First-principles data

CaLa₂TiO₆ (P2₁/c)
functional: DFT-r2SCAN
formation enthalpy: -3.6 eV atom⁻¹

La₂YRh₂ (R3̄)
functional: r²SCAN+rVV10
calculated band gap E_g: 0.0 eV

PbPaF7 (P21/m)
functional: DFT-r2SCAN
V/N: 15 Å^3/atom

MgBeC (P4/nmm)
functional: DFT-r2SCAN
modulus of elasticity in shear: 119 GPa
Young's modulus E: 279 GPa

D019 MoIr₃, (0001) face
functional: learned potential, on a structure that it relaxed and DFT didn't
ΔE_ads of N* (MLFF energy, MLFF-optimised geometry): -0.31 eV
ΔE_ads of O* (MLFF energy, MLFF-optimised geometry): 0.04 eV
E_ads(N) − E_ads(O) (MLIP relaxation and energies): -0.35 eV

NdThAl₄ (P6/mmm), interstitial H atom (Hᵢ)
functional: DFT-r2SCAN
remark: 4f moments left out
single-atom hydrogen binding energy in the host: 0.44 eV
V(host + one H atom) − V(host): -0.2 Å3
M_tot(host cell + one H atom) − M_tot(host cell): 0.00 Bohr magnetons

PrRuSn (Pnma)
functional: DFT-r2SCAN
formation enthalpy: -0.5 eV atom⁻¹

Ta₃N₄H (R3̄m)
functional: r²SCAN+rVV10
calculated band gap E_g: 0.0 eV

RbLiIr₄B₄ (P4/mmm)
functional: DFT-PBE
net magnetization: 0.0 μB/atom

polonium dioxide (PoO₂) (Fm3̄m)
functional: DFT-r2SCAN
volumetric mass density: 9.87 g cm⁻³
energy relative to the most stable decomposition products: 73 meV per atom
E_coh: 3.63 eV atom⁻¹
measured: density 8.96 g/cm³

Tl₂Re₃Se₆ (C2/c)
functional: DFT-r2SCAN
V/N: 25 Å^3/atom
measured: volume 23.44 Å³/atom (diffraction)

titanium diphosphide (TiP₂) (Cmc2₁)
functional: DFT-r2SCAN
formation enthalpy: -0.8 eV atom⁻¹

Na3Zn2SbO6 (C2/m)
functional: DFT-r2SCAN
formation enthalpy: -1.8 eV atom⁻¹

ZnSb2F12 (R-3)
functional: DFT-HSE06
calculated band gap E_g: 6.6 eV

CsTlF2 (P4/nmm)
functional: r²SCAN+rVV10
volumetric mass density: 7.04 g cm⁻³
E_coh: 3.55 eV atom⁻¹

AlGe₁₄VO₃₂ (Cmmm)
functional: r²SCAN+rVV10
modulus of elasticity in shear: 146 GPa
Young's modulus E: 369 GPa